{"formula": "β-BiI", "case": "uniaxial [100] strain of +1%", "xc": "PBE+D3(BJ)", "mean atomic volume [Å3/atom]": 40, "experiment": "unstrained BiI (C2/m): volume = 39.78 Å³/atom (diffraction)"}
{"formula": "AsMo", "sg": "I4_1md, tetragonal", "xc": "MS2", "mean atomic volume [Å3/atom]": 16}
{"formula": "In3AlN4", "sg": "Pm", "xc": "r2SCAN meta-GGA", "mean atomic volume [Å3/atom]": 14}
{"formula": "C3Hf2Zr", "sg": "P-3m1, trigonal", "xc": "GGA-PBE", "remark": "doubtful: it includes the strain energy of another functional's geometry", "formation energy from the elements [eV/atom]": -1.0}
{"formula": "AuCu7O4", "sg": "C2/m, monoclinic", "xc": "revTPSS", "calculated direct gap Eg,dir [eV]": 0.341}
{"formula": "Al3InO6", "sg": "R-3, rhombohedral", "case": "at the lattice parameters of GaAl3O6", "xc": "SevenNet-l3i5 (machine-learned potential)", "bulk modulus B0 [GPa]": 233}
{"formula": "Ge3Hf3N8", "sg": "P-6, hexagonal", "xc": "PET-OMat-S (machine-learned potential)", "mean atomic volume [Å3/atom]": 15}
{"formula": "BInSb2", "sg": "P3m1, trigonal", "case": "at p = 4.5 GPa", "xc": "GGA-PBEsol", "mean atomic volume [Å3/atom]": 23}
{"formula": "2H-GeSi", "xc": "GGA-PBE", "single-crystal elastic constant C33 [GPa]": 178.5, "single-crystal elastic constant C44 [GPa]": 44.80}
{"formula": "Mg2N4SiSn", "sg": "I-4, tetragonal", "case": "uniaxial [001] strain of +1.6%", "xc": "GGA-PBE", "remark": "without LO-TO splitting", "top zone-centre optical mode [cm-1]": 747}
{"formula": "WMo3SeTe7", "sg": "P3m1", "case": "+1.5% biaxial strain in the (0001) plane, other dimensions held", "xc": "rev-vdW-DF2", "remark": "doubtful: the gap is so narrow that the bands may be inverted", "me* [m_0]": 0.46}
{"formula": "AgLaO6PbTe", "sg": "F-43m, cubic", "xc": "GGA-PBE", "mean atomic volume [Å3/atom]": 15}
{"formula": "CoFe", "sg": "Pm-3m, cubic", "xc": "GGA-PBE", "magnetic moment [μB/atom]": 2.3, "experiment": "saturation moment per atom = 2.35 μB (CuZn type, 0 K, ordered state)"}
{"formula": "Na2O2Pt", "sg": "Immm, orthorhombic", "case": "+2.4% biaxial strain in (001), no Poisson relaxation", "xc": "GGA-PBEsol", "me* [m_0]": 0.90}
{"formula": "cubic RuSe2", "xc": "GGA-PBE", "remark": "without LO-TO splitting", "top zone-centre optical mode [cm-1]": 262}
{"formula": "AsRbSe2Sr3", "sg": "P4/mmm, tetragonal", "case": "(001)-plane biaxial strain: -1%", "xc": "PET-OMat-S (machine-learned potential)", "strain energy [meV/atom]": 1.441, "average in-plane normal stress (+ tensile, − compressive) [GPa]": -0.631}
{"formula": "10H-SZn", "sg": "P6_3mc, hexagonal", "case": "input structure in space group P63mc", "xc": "r2SCAN meta-GGA", "a-axis lattice constant [Å]": 3.809, "lattice parameter c [Å]": 31.12, "volumetric mass density [g/cm³]": 4.138, "mean nearest-neighbour (NN) spacing [Å]": 2.333, "shortest Zn–X distance (X any atom) [Å]": 2.332, "experiment": "a = 3.824, c = 31.2 Å (wurtzite 10H); SZn (β, hexagonal 6mm, P63mc): density = 4.1 g/cm³ (single crystal)"}
{"formula": "GeN2Zn", "sg": "Ima2, orthorhombic", "case": "at p = 15 GPa", "xc": "r2SCAN meta-GGA", "a-axis lattice constant [Å]": 5.499, "b lattice parameter [Å]": 6.330, "lattice parameter c [Å]": 5.157, "volumetric mass density [g/cm³]": 6.143, "mean nearest-neighbour (NN) spacing [Å]": 1.815, "shortest Zn–neighbor distance in the first coordination shell [Å]": 1.883}
{"formula": "GeSSeSn", "sg": "Pm, monoclinic", "xc": "rev-vdW-DF2", "shortest Se–neighbor distance in the first coordination shell [Å]": 2.581, "maximum first-shell bond length around selenium [Å]": 2.817}
{"formula": "Co3Ni5Sn4V4", "sg": "P-43m, cubic", "xc": "GGA-PBE", "formation energy from the elements [eV/atom]": -0.1}
{"formula": "Hg2SSe", "sg": "R3m, rhombohedral", "xc": "DFT-LDA", "mean atomic volume [Å3/atom]": 26}
{"formula": "GaAl2B2As5", "sg": "Imm2", "case": "-3% uniaxial strain along [100]", "xc": "mBJ", "me* [m_0]": 0.39}
{"formula": "BiBa2NbO6", "sg": "P4/mmm", "xc": "r2SCAN meta-GGA", "mean atomic volume [Å3/atom]": 16}
{"formula": "LiSe2NbO7", "sg": "Cmcm", "xc": "PBE+D3(BJ)", "formation energy from the elements [eV/atom]": -1.6}
{"formula": "PSe3Sr", "sg": "P2_1/c, monoclinic", "case": "(001)-plane biaxial strain: -0.75%", "xc": "GGA-PBE", "maximum first-shell bond length around strontium [Å]": 3.397, "strain along the (001) plane normal [%]": 0.748}
{"formula": "Cs4PtPdC4", "sg": "P-3m1", "xc": "DFT-LDA", "calculated direct gap Eg,dir [eV]": 1.467}
{"formula": "CoFe2", "sg": "Fmmm, orthorhombic", "xc": "r2SCAN meta-GGA", "magnetic moment [μB/atom]": 2.4}
{"formula": "Mo2Nb", "sg": "P-3m1, trigonal", "case": "(0001)-plane biaxial strain: +2.4%", "xc": "PET-OMAD-S (machine-learned potential)", "softest optical mode frequency at q = 0 (negative if unstable) [cm-1]": 174.8}
{"formula": "AlAs4LiSn2", "sg": "I-4, tetragonal", "case": "at p = 3 GPa", "xc": "GGA-PBE", "mean atomic volume [Å3/atom]": 25}
{"formula": "rutile WO2", "sg": "P42/mnm", "case": "at 2.5 GPa", "xc": "GGA-PBE", "density of states within about 0.2 eV of the Fermi energy [states/eV per atom]": 0.255}
{"formula": "Mg3ZnO4", "sg": "Pm-3m", "xc": "HSE03", "calculated energy gap [eV]": 3.9}
{"formula": "Pb8SeTe7", "sg": "C2/m, monoclinic", "xc": "GFN1-xTB (tight binding)", "isotropic shear modulus μ (Hill approximation) [GPa]": 47.94, "Hill Young's modulus EH [GPa]": 122.9, "VRH Poisson's ratio": 0.282, "polycrystalline longitudinal elastic wave velocity vl [km/s]": 4.134, "vt (polycrystal) [km/s]": 2.277, "Debye temperature ΘD from the average sound velocity [K]": 244.5}